RbNaBi2F8 [P2/m]
functional: WC
computed lowest direct bandgap: 4.347 eV

hexagonal CdTe [P6₃mc]
functional: GW (G0W0 from PBE)
computed lowest direct bandgap: 1.580 eV
expt.: CdTe (P63mc): band gap = 1.47 eV (film, UV-Vis absorption)

ZrSi₂N₄ [Pm], -2% strain applied along the [100] axis
functional: GFN1-xTB (tight binding)
computed lowest direct bandgap: 1.447 eV

In₂O₃ [P3̄m1]
functional: r2SCAN+D4
computed lowest direct bandgap: 1.366 eV
expt.: In2O3 (Ia-3): band gap = 2.7 eV